{"formula": "rocksalt TiC", "xc": "LDA", "remark": "without LO-TO splitting", "highest zone-center phonon [cm⁻¹]": 553}
{"formula": "In2SeS", "case": "sheet", "xc": "PBEsol", "calculated band gap [eV]": 1.88}
{"formula": "La₂TiInO₆", "sg": "R3̄, rhombohedral", "xc": "SCAN", "magnetic moment [μB per atom]": 0.10}
{"formula": "Li₂GeTeO₆", "sg": "R3, rhombohedral", "case": "-1% biaxial strain in the (11-20) plane", "xc": "HSE06@PBE", "calculated band gap [eV]": 3.27, "observed": "unstrained Li2GeTeO6 (R3): band gap = 4.65 eV (powder, diffuse reflectance)"}
{"formula": "CrZn2Te3", "sg": "Imm2", "xc": "r2SCAN", "density of states within about 0.2 eV of the Fermi level [states/eV per atom]": 0.401, "spin polarisation near the Fermi level [%]": 100, "largest spin moment on one atom [μB]": 3.784}
{"formula": "FePdPt₂", "sg": "P4/mmm, tetragonal", "xc": "PBEsol", "remark": "not the ground state", "magnetic moment [μB per atom]": 1.08}
{"formula": "Ga5PAs4", "sg": "R3m", "xc": "SevenNet-l3i5 (machine-learned potential)", "elastic constant C44 [GPa]": 27.78}
{"formula": "Zn₃InAlO₆", "sg": "R3m, rhombohedral", "case": "+2% biaxial strain in the (0001) plane", "xc": "LDA", "volume [Å³ per atom]": 11.4}
{"formula": "ordered AlP₀.₅As₀.₅", "sg": "R3m, rhombohedral", "case": "+0.5% biaxial strain in the (0001) plane", "xc": "PBEsol", "energy relative to the unstrained cell [meV/atom]": 0.544, "mean in-plane stress, positive in tension [GPa]": 0.848}
{"formula": "BaSrTi₂O₆", "sg": "Amm2, orthorhombic", "case": "-3% biaxial strain in the (001) plane", "xc": "PBE", "remark": "doubtful", "electron effective mass [electron masses]": 0.75}
{"formula": "CsSr₂AsCl₂", "sg": "P6̄m2, hexagonal", "xc": "HSE06@PBE", "calculated band gap [eV]": 1.16}
{"formula": "ZnCdTe2", "sg": "P-4m2", "xc": "r2SCAN", "remark": "without LO-TO splitting", "highest zone-center phonon [cm⁻¹]": 169}
{"formula": "CdZnW₂O₈", "sg": "P2, monoclinic", "case": "+3% biaxial strain in the (010) plane, other dimensions held", "xc": "PBEsol", "remark": "doubtful", "hole mass (harmonic mean over directions) [m_e]": 2.250}
{"formula": "Ag₂CuNbO₄", "sg": "P6̄m2, hexagonal", "xc": "PBEsol", "density [g/cm³]": 6.927, "mean distance to the nearest neighbour [Å]": 2.039, "lattice constant a [Å]": 3.416, "lattice constant c [Å]": 10.35, "mean distance from the Ag site to its 3 nearest neighbours [Å]": 2.358}
{"formula": "B20 CoSi", "case": "+0.5% biaxial strain in the (111) plane", "xc": "PBE", "remark": "without LO-TO splitting", "highest zone-center phonon [cm⁻¹]": 422, "observed": "unstrained CoSi (B20 cubic, P213): highest zone-centre phonon = 423.4 cm⁻¹ (single crystal, 40 K, inelastic neutron scattering)"}
{"formula": "InSe", "case": "2D sheet, +2.4% uniaxial strain in its plane, at right angles to a shortest lattice vector, other dimensions held", "xc": "PBEsol", "calculated band gap [eV]": 1.24}
{"formula": "ordered Sn₀.₅Si₀.₅O₂", "sg": "R3̄m, rhombohedral", "xc": "PBEsol", "electron effective mass [electron masses]": 0.56}
{"formula": "Hf₄CrN₅", "sg": "I4/m, tetragonal", "xc": "LAK", "magnetic moment [μB per atom]": 0.30}
{"formula": "LiOH", "sg": "P4/nmm, tetragonal", "case": "+1% biaxial strain in the (001) plane", "xc": "r²SCAN+D3(BJ)", "hole mass (harmonic mean over directions) [m_e]": 1.853, "energy relative to the unstrained cell [meV/atom]": 0.532, "mean in-plane stress, positive in tension [GPa]": 1.044}
{"formula": "SnGeTe4", "sg": "P-3m1", "xc": "HSEsol", "calculated band gap [eV]": 0.00}
{"formula": "ordered In₀.₅Ga₀.₅As", "sg": "P3m1, trigonal", "xc": "HSE06", "calculated band gap [eV]": 0.31, "observed": "In0.5Ga0.5As (alloy, F-43m): band gap = 0.72 eV (polycrystal, 300 K, direct, n = 5e16 to 2.5e18 cm-3, photoconductivity)"}
{"formula": "SnGe3", "sg": "Cmcm", "xc": "PBE", "lowest optical phonon at the zone centre (negative if imaginary) [cm⁻¹]": 44.47}
{"formula": "LaIr₃Si₂", "sg": "P6/mmm, hexagonal", "case": "-2% biaxial strain in the (0001) plane", "xc": "PET-MAD-S 1.6 (machine-learned potential)", "volume [Å³ per atom]": 16.4}
{"formula": "Cu₄GeP₁₀", "sg": "R3m, rhombohedral", "xc": "PBEsol", "density [g/cm³]": 4.232, "mean distance to the nearest neighbour [Å]": 2.221, "lattice constant a [Å]": 7.035, "lattice constant c [Å]": 17.48, "mean distance from the Ge site to its 6 nearest neighbours [Å]": 2.600}